Computed values

Formula & Space group & Case & Functional & Remark & Result & experiment \\
\hline
Ba3B19O7 & P2_1 & - & r²SCAN & - & K0 151 GPa & - \\
ScNi & Pm-3m & (221) surface plane, no spin & r²SCAN & - & E_vac − EF 3.37 eV & - \\
ZnPtO2 & Pmn2_1 & - & r²SCAN & - & atomic volume 12.2 A^3/atom & - \\
MoAgAsS & R3m & - & r²SCANh & - & calculated lowest direct bandgap 1.61 eV; mass density 7.18 g/cm^3; formation energy ΔEcp relative to the most competing phases 85 meV atom⁻¹ & - \\
Zr2Ti2N3 & C2/m & - & r²SCAN & - & E_form -1.76 eV per atom & - \\
Ru3Bi5 & R-3m & - & r²SCAN+rVV10 & - & mass density 10.11 g/cm^3; formation energy ΔEcp relative to the most competing phases 308 meV atom⁻¹; cohesive energy Ec 3.79 eV per atom; density of states at the Fermi energy 0.81 per eV per atom & - \\
K3VO4 (potassium orthovanadate) & I-42m & - & r²SCAN & - & mass density 2.60 g/cm^3; formation energy ΔEcp relative to the most competing phases 57 meV atom⁻¹; cohesive energy Ec 4.64 eV per atom & - \\
Ca4O3 & P4/mmm & - & r²SCAN & the magnetic order is undecided & maximum on-site magnetic moment 0.11 μ_B; net magnetization 0.02 T; absolute DOS spin polarization at EF 47 % & - \\
Ba4CaGd3Y4O15 & Pm & - & r²SCAN & the magnetic order is undecided & net magnetic moment μ 0.30 μB/atom & - \\
Bi2Ni2S5 & P4_2/m & - & r²SCAN+rVV10 & - & atomic volume 20.9 A^3/atom & - \\
Zr3CO4 & Pnma & - & r²SCAN+rVV10 & - & net magnetic moment μ 0.00 μB/atom & - \\
TiBe & Pm-3m & (110) surface & r²SCAN & - & specific surface energy 2.67 J/m2 & - \\
Mn3Ni2Be20Al5 & R3m & - & r²SCAN & - & K0 128 GPa & - \\
Ba3YN3 & Pnma & - & r²SCAN & - & net magnetic moment μ 0.00 μB/atom & - \\
Cs5Ge2TeS6 & P2_1/c & (11-1) surface plane & r²SCAN & - & specific surface energy 0.16 J/m2 & - \\
NaVF5 & C2/c & - & r²SCAN+U & - & atomic volume 14.0 A^3/atom & - \\
Fe2AlB2 & Pbam & - & r²SCAN & - & maximum on-site magnetic moment 1.58 μ_B; net magnetization 0.78 T; absolute DOS spin polarization at EF 71 %; E(lowest non-FM order) − E(FM) 15 meV per magnetic atom & Fe2AlB2 (Cmmm): saturation moment per atom 0.48 μB (2 K, saturation magnetisation); Fe2AlB2 (orthorhombic Fe2AlB2 type, Cmmm): ordered moment 1.4 μB (for Fe, neutron powder diffraction) \\
Sc2HfN & C222_1 & - & r²SCAN & the magnetic order is undecided & maximum on-site magnetic moment 0.17 μ_B; net magnetization 0.25 T; absolute DOS spin polarization at EF 21 %; E(lowest non-FM order) − E(FM) 1 meV per magnetic atom & - \\
CaPt & Cmcm & - & a learned potential, on a structure that the potential relaxed and DFT didn't & - & equilibrium volume V0 from ML force field relaxation only (no DFT relaxation) 22.56 A^3/atom; E_f (MLIP energy and geometry, not DFT-relaxed) -0.722 eV per atom; energy relative to competing phases from a machine-learning potential, on a geometry optimized with the potential but not with DFT 71 meV atom⁻¹ & - \\
CuPt3CrS5 & P3m1 & - & r²SCAN+rVV10 & - & net magnetic moment μ 0.25 μB/atom & - \\
Ta3Fe2Si & Pm & - & r²SCAN & - & maximum on-site magnetic moment 2.40 μ_B; net magnetization 0.01 T; absolute DOS spin polarization at EF 1 %; E(lowest non-FM order) − E(FM) -25 meV per magnetic atom & - \\
MnPdPt & Pmmm & (100) surface plane & r²SCAN & - & specific surface energy 1.60 J/m2 & - \\
CuAlSi2N4 & I-4 & (101) surface plane & r²SCAN & may be polar & specific surface energy 2.54 J/m2 & - \\
Ba2In2SnN4 & P-1 & - & r²SCAN & - & atomic volume 23.6 A^3/atom & - \\